Simulation summary

Within DFT-PBEsol, a (100) slab of AlPO4 in I-4 (10.1 Å slab) is found to have a surface energy per unit area of 1.1 J/m^2.

When CaZnC2O6 (R-3) is measured, the density is 3.45 g/cm³ (minrecordite) and a = 4.818, c = 16.029 Å (minrecordite). minrecordite (CaZnC2O6) was studied in DFT-PBEsol, where its theoretical density equals 3.505 g/cm^3, its mean nearest-neighbour (NN) spacing equals 1.481 angstrom, its lattice parameter a equals 4.821 angstrom, its unit-cell parameter c equals 15.92 angstrom, its mean nearest-neighbour (NN) distance of calcium for a coordination number of 6 equals 2.354 angstrom and its mean nearest-neighbour (NN) distance of zinc for a coordination number of 6 equals 2.100 angstrom.

Pd substituting for Cu (site 1 of 2) in Cu3SbSe4 in I-42m (1 in 12) was studied in PET-OMAD-S (machine-learned potential), where its substitution energy equals 0.3 eV.

A neutral C vacancy defect (site 4 of 5) in ordered Sn0.2Si0.8C in P3m1 (30-atom supercell) was studied in PBE+D3 (remark: doubtful), where its total magnetization of the cell equals 0.400 Bohr magnetons and its maximum local spin moment equals 0.101 Bohr magnetons.

Experiment gives bulk SiC (3C, F-43m) a band gap of 2.36 eV (300 K). Within WC, a (110) slab of 3C-SiC (H-capped slab of thickness 6.2 Å) is found to have a calculated band gap E_g of 2.4 eV.

A neutral native N interstitial in YScN2 in P4/mmm (32-atom cell, μ_i = μ_i(pure element)) was studied in PET-OMat-S (machine-learned potential), where its E_f equals 1.8 eV.

InBiF4 in P2_1 was studied in DFT-PBE, where its electron effective mass equals 0.84 mₑ.

A neutral Ge vacancy defect in hexagonal GeSb2Te4 in R-3m (28-atom supercell) was studied in DFT-PBE, where its density of electronic states g(E) within roughly 0.4 eV on either side of the Fermi level equals 0.451 states/eV per atom.

Within PBE+D3(BJ), a (11-20) slab of MgZn2O3 in P3m1 (8.1 Å slab) (remark: doubtful: it includes the strain energy of another functional's geometry) is found to have a surface energy per unit area of 1.4 J/m^2.

Within r²SCAN+D4, a neutral O interstitial in ThSiO4 in I41/amd (36-atom cell, from the pure elements) is found to have an E_f of 1.6 eV.

A 2D sheet of CdBrI in P3m1 (1-layer-thick film) was studied in DFT-PBEsol, where its calculated band gap E_g equals 2.5 eV.

Within MS2, ordered Hf0.5Zr0.5 in P-6m2 (remark: doubtful: it includes the strain energy of another functional's geometry) is found to have an enthalpy of formation of 0.0 eV per atom.

Within MACE-MPA-0 (machine-learned potential), the (0001) surface of Mg3Cd in P63/mmc (7.7 Å film) is found to have a surface energy per unit area of 0.6 J/m^2.

Within r²SCAN+rVV10, the (010) surface of Hf2TiC3 in Cmmm (13.5 Å film) is found to have a calculated band gap E_g of 0.0 eV.

A neutral P vacancy defect in high-temperature tetragonal NbPO5 (28-atom supercell) was studied in DFT-PBEsol, where its total magnetization of the cell equals 5 Bohr magnetons and its maximum local spin moment equals 0.861 Bohr magnetons.

Within HSE06@PBE, a (101) slab of rutile MgF2 (10.3 Å slab) is found to have a valence band maximum below the vacuum level of 10.2 eV.

Within PBE0@PBE, a (001) slab of InNbO4 in P2/c (10.4 Å slab) is found to have a valence band maximum below the vacuum level of 8.4 eV.

Within DFT (LDA), a sheet of beta-MgCl2 in P-3m1 (1 layer) (remark: doubtful: it includes the strain energy of another functional's geometry) is found to have an enthalpy of formation of -2.1 eV per atom.

A neutral Se-on-S antisite in NbWSSe3 in P3m1 (24-atom cell) was studied in PBE+D3(BJ), where its average outward relaxation of the first-neighbor shell around the defect equals 0.029 angstrom and its largest displacement magnitude among host-lattice atoms equals 0.029 angstrom.

LaBiScAlO6 in R3 was studied in DFT-PBE, where its electron effective mass equals 0.49 mₑ.

When bulk CsCl (Pm-3m) is measured, the band gap is 8.3 eV. A (001) slab of rock salt CsCl (6.9 Å slab) was studied in HSE06@PBE, where its calculated band gap E_g equals 5.9 eV.

LiHgP in R3m (+3% biaxial strain in the (111) plane) was studied in PW91, where its calculated energy gap between occupied and unoccupied states equals 0.090 eV.

Within WC, a (100) slab of YGaAlN3 in P2_1 (15.3 Å slab) (remark: doubtful: it includes the strain energy of another functional's geometry) is found to have a surface energy per unit area of 1.8 J/m^2.

Al substituting for V in VN in P63/mmc (1 in 18) was studied in DFT-PBE, where its lattice parameter a equals 2.769 angstrom, its unit-cell parameter c equals 5.253 angstrom, its average bond length at the dopant site (6 nearest neighbors) equals 2.046 angstrom and its change in cell volume per atom equals 0.434 %.

Within SevenNet-l3i5 (machine-learned potential), Ag2NiSn in P4/nmm (remark: doubtful: it relaxed to a cell whose proportions differ from the given one's by over 8%) is found to have an elastic stiffness c44 of 3.49 GPa and a Poisson's ratio ν_H in the Hill approximation of 0.450.

Within DFT (LDA), neutral antisite Ga on the In sublattice (site 3 of 3) in In5GaP6 in P-4m2 (24-atom cell, μ_i = μ_i(pure element)) is found to have an E_f of -0.3 eV.

rock salt SrTe was studied in r²SCAN+D3(BJ), where its highest Gamma-point phonon wavenumber of the calculated cell equals 131.2 cm⁻¹.

A neutral W vacancy defect (site 3 of 4) in VW4Ge3Si7 in Cm (30-atom cell, μ_i = μ_i(pure element)) was studied in DFT (LDA) (remark: doubtful: it includes the strain energy of another functional's geometry), where its E_f equals 3.2 eV.

In experiments on bulk AlN (zincblende, F-43m), the band gap is 5.34 eV. A (110) slab of cubic AlN in F-43m (9.3 Å slab) was studied in DFT-HSE06, where its calculated band gap E_g equals 3.8 eV.

ordered In0.75Al0.25N in Pm was studied in DFT-PBE, where its mean nearest-neighbour (NN) distance of aluminum for a coordination number of 4 equals 1.958 angstrom.

Ga replacing Zn in Li4H3ZnN3 in Imm2 (substituted fraction x = 1/4) was studied in DFT-PBE, where its lattice parameter a equals 3.684 angstrom, its lattice constant b equals 10.59 angstrom, its unit-cell parameter c equals 4.795 angstrom, its average bond length at the dopant site (4 nearest neighbors) equals 2.024 angstrom and its change in cell volume per atom equals 2.898 %.

A (11-20) slab of InGaAlP3 in P3m1 (8.0 Å slab) was studied in WC, where its calculated lowest direct bandgap equals 1.570 eV.